Simulation summary

1. MgZn3Se4 (P-43m): r2SCAN (remark: signs depend on the cell's orientation) nonlinear optical coefficient d14 15.7 pm/V
2. SrBaTeS (R3m): r2SCAN and r2SCAN+rVV10 maximum polar-mode LO frequency ωLO 237 cm-1
3. stannite GaZn2CuSe4: r2SCAN (remark: signs depend on the cell's orientation) piezoelectric tensor component e14 0.00 C/m², piezoelectric tensor component e36 -0.01 C/m²
4. AlNiS2 (I212121): r2SCAN+U and HSE06 highest longitudinal piezoelectric constant e 0.23 C/m², largest longitudinal piezoelectric charge coefficient 3.3 pC/N, maximum shear piezoelectric response d_shear 4.8 pC/N, magnitude of the hydrostatic piezoelectric coefficient dh 1.0 pC/N, maximum g33 over all directions 48.6 mV m/N, largest electromechanical coupling k_t² 0.5 %
5. antifluorite sodium selenide: r2SCAN temperature coefficient of the band gap at room temperature -1.03 meV/K, zero-point renormalization of the band gap -212 meV, Eg(300 K) − Eg(static lattice) -426 meV, ΔEg (0 K → 300 K) -214 meV, Tr(ε∞)/3 3.50
6. BaAs2 (Pc), holes: r2SCAN+SOC (remark: The undoped crystal's own electrons and holes change the coefficient by 10 μV/K or more up to 10¹⁹ per cm³ at 600 K and up to 10²⁰ at 900 K, and the second set's often at heavier doping and lower temperature too. Those values, of which some even have their sign reversed, hang on the gap, and on giving electrons and holes the same relaxation time. r2SCAN usually makes a gap too narrow. HSE06 gives these bands a gap of 0.82 eV) max. power factor/τ (T = 300 K) 14 ×10¹⁰ W/(m K² s), max. power factor/τ (T = 600 K) 23 ×10¹⁰ W/(m K² s), max. power factor/τ (T = 900 K) 29 ×10¹⁰ W/(m K² s)
7. monoclinic iron phosphate: r2SCAN+U cell volume per atom 13.9 Å3/atom [measured: volume 13.69 Å³/atom (295 K, diffraction)]
8. Nb3TaLi4O12 (R3), electrons: r2SCAN+SOC max. power factor/τ (T = 300 K) 25 ×10¹⁰ W/(m K² s), max. power factor/τ (T = 600 K) 38 ×10¹⁰ W/(m K² s), max. power factor/τ (T = 900 K) 40 ×10¹⁰ W/(m K² s)